Simulation summary

| Compound | Symmetry | Case | Functional | Remark | Result | experiment |
|---|---|---|---|---|---|---|
| Ti$_{2}$B$_{2}$C | R$\bar{3}$m | - | r2SCAN | - | density 4.68 g/cm^3; energy relative to the most stable decomposition products 9 meV atom⁻¹; crystal binding energy relative to isolated atoms 6.93 eV/atom; density of states at the Fermi level 0.10 per eV per atom | - |
| Ba3Nb2O8 | Cm | - | r2SCAN+rVV10 | - | E$_{form}$ -3.2 eV/atom | - |
| TlI$_{7}$ | P2/m | - | r2SCAN+rVV10 | - | E$_{form}$ -0.1 eV/atom | - |
| potassium germanyl phosphate (KGeO(PO$_{4}$)) | Pna2$_{1}$ | - | r2SCAN | - | V/N 13 Å³/atom | volume 12.42 Å³/atom (diffraction) |
| Mo3SiO8 | P3m1 | - | r2SCAN | - | magnetization M 0.0 μ_B/atom | - |
| Hg$_{13}$Cs$_{3}$ | Fm$\bar{3}$m | - | r2SCAN | - | E$_{form}$ -0.1 eV/atom | - |
| ZnLiNaS$_{2}$ | P3m1 | - | r2SCANh | - | E$_{form}$ -1.3 eV/atom | - |
| Mn3CoSi | Cmcm | - | r2SCAN+rVV10 | - | E$_{form}$ -0.3 eV/atom | - |
| NiHoGe | Pnma | - | r2SCAN | - | V/N 17 Å³/atom | - |
| Bi$_{2}$TlO$_{4}$Br | P4/mmm | - | an optimally tuned hybrid (PBE-based) | - | SR exact-exchange weight from optimal tuning 37.6 %; spread of the WF selected for tuning 2.18 Å² | - |
| LiCaP | Pnma | start: r²SCAN | GW (G₀W₀@r2SCAN) | - | computed bandgap 2.6 eV | - |
| LaCuGa | Pnma | - | r2SCAN | - | magnetization M 0.0 μ_B/atom | - |
| CsRbNb2O6 | P-1 | - | r2SCAN | - | B$_{0}$ 29 GPa | - |
| perovskite VMnO$_{3}$ | Pnma | - | r2SCAN | the magnetic order is undecided | site magnetic moment (max.) 4.01 Bohr magnetons; magnetization 1.43 T; magnitude of the spin polarisation P at the Fermi energy 100 %; energy gain of the FM state over the most stable alternative spin configuration 3 meV per magnetic atom | - |
| ZnFeMn$_{2}$ | Cmmm | - | r2SCAN | - | E$_{form}$ 0.0 eV/atom | - |
| Ba$_{4}$As$_{2}$O | Cmce | - | r2SCANh | - | magnetization M 0.0 μ_B/atom | - |
| Rh$_{2}$TlSbO$_{6}$ | C2/m | - | r2SCAN+rVV10 | - | shear modulus μ 31 GPa; Young's modulus of elasticity 80 GPa | - |
| Au2MnAl | Pmma | - | r2SCAN | - | site magnetic moment (max.) 4.18 Bohr magnetons; magnetization 0.00 T; magnitude of the spin polarisation P at the Fermi energy 0.0 %; energy gain of the FM state over the most stable alternative spin configuration -11 meV per magnetic atom | Au2MnAl (Fm-3m): saturation magnetisation 0.406 T (low temperature, T to 0 K) |
| TaBaCsO$_{4}$ | Pnma | - | HSEsol | - | V/N 17 Å³/atom | - |
| europous sulfate (EuSO$_{4}$) | Cmcm | - | r2SCAN+rVV10 | the magnetic order is undecided | site magnetic moment (max.) 6.77 Bohr magnetons; magnetization 0.96 T; energy gain of the FM state over the most stable alternative spin configuration 0.0 meV per magnetic atom | - |
| VFeRb$_{2}$O$_{5}$ | P2$_{1}$ | - | r2SCAN | - | site magnetic moment (max.) 3.52 Bohr magnetons; magnetization 0.00 T; energy gain of the FM state over the most stable alternative spin configuration -291.7 meV per magnetic atom | - |
| Au$_{2}$SrF$_{8}$ | I4/m | - | HSE06 | - | computed lowest direct bandgap 4.20 eV | - |
| RbMnIO6 | P312 | - | r2SCAN | - | spin polarisation of the current along its most favourable direction 0.0 %; largest altermagnetic splitting between spin-up and spin-down bands 0.00 eV; average altermagnetic spin splitting 0.000 eV | - |
| SnLa$_{2}$O$_{2}$S$_{3}$ | Cmc2$_{1}$ | - | r2SCAN | - | magnetization M 0.0 μ_B/atom | - |